{"compound": "SrVO3", "space_group": "Pm-3m", "system": "on the lattice of SrMoO3", "method": "PBEsol", "remark": "doubtful: the k-mesh, or the interpolation on it, may be too coarse", "magnetization M [μB/atom]": 0.07}
{"compound": "NdBi2O4Br", "space_group": "P4/mmm", "method": "PBE", "magnetization M [μB/atom]": 0.37}
{"compound": "SiO2", "space_group": "I4/mmm, no. 139", "system": "-2% uniaxial deformation along [100]", "method": "Vashishta (force field)", "elastic strain energy [meV/atom]": 1.067, "σ_uniaxial (tensile > 0) [GPa]": -0.883}
{"compound": "Ag2CuO3", "space_group": "C2/c, no. 15", "method": "MACE-MPA-0 (machine-learned potential)", "remark": "without LO-TO splitting", "highest phonon wavenumber at q = 0 (without LO–TO splitting) [cm^-1]": 473}
{"compound": "ordered W0.5Mo0.5O3", "space_group": "Imma, no. 74", "system": "+1.5% uniaxial deformation along [010]", "method": "MACE-MPA-0 (machine-learned potential)", "elastic strain energy [meV/atom]": 4.183, "σ_uniaxial (tensile > 0) [GPa]": 6.106}
{"compound": "Sn2ZrSiGe4", "space_group": "Cm, no. 8", "system": "ordered Cm structure with 0% unlike-atom pairs", "method": "PET-OMAD-S (machine-learned potential)", "Debye temperature derived from elastic moduli [K]": 220.3}
{"compound": "La2Ni2I", "space_group": "P-6m2", "method": "PBE", "mean density of states in a window of roughly ±0.2 eV centred on EF [states/eV per atom]": 0.918}
{"compound": "α-CsCl", "space_group": "Pm-3m", "method": "r²SCAN+D3(BJ)", "mean atomic volume [Å³ per atom]": 34.4, "lab value": "volume 35.04 Å³/atom (diffraction)"}
{"compound": "MnNi3F8", "space_group": "P2/m, no. 10", "method": "PET-OMat-S (machine-learned potential)", "mean atomic volume [Å³ per atom]": 12.1}
{"compound": "wurtzite SiGe", "space_group": "P63mc", "method": "PET-OMAD-S (machine-learned potential)", "wavenumber of the lowest-lying optical phonon at the Brillouin zone centre (negative if imaginary) [cm^-1]": 68.80}
{"compound": "Zr3GeO8", "space_group": "P2/m, no. 10", "method": "rev-vdW-DF2", "me* [m₀]": 0.59}
{"compound": "BaPdNiAs2", "space_group": "I-4m2, no. 119", "system": "-1% biaxial strain parallel to (110)", "method": "MACE-MPA-0 (machine-learned potential)", "elastic strain energy [meV/atom]": 0.940, "mean in-plane stress (negative in compression) [GPa]": -0.694}
{"compound": "CuCrHfSe4", "space_group": "P2/m, no. 10", "system": "+1% uniaxial deformation along [001]", "method": "HSE06", "highest spin magnetic moment among all atomic sites [μB]": 3.112}
{"compound": "LaAu2", "space_group": "P6/mmm", "method": "WC", "formation energy from the elements [eV atom⁻¹]": -0.78}
{"compound": "SnGe7Si4", "space_group": "Cm, no. 8", "system": "-0.75% biaxial strain parallel to (010)", "method": "GFN1-xTB (tight binding)", "elastic strain energy [meV/atom]": 1.168, "mean in-plane stress (negative in compression) [GPa]": -1.023}
{"compound": "Ga3Sb3N4As2", "space_group": "Cm, no. 8", "method": "LDA", "remark": "doubtful: it includes the strain energy of another functional's geometry", "formation energy from the elements [eV atom⁻¹]": 0.14}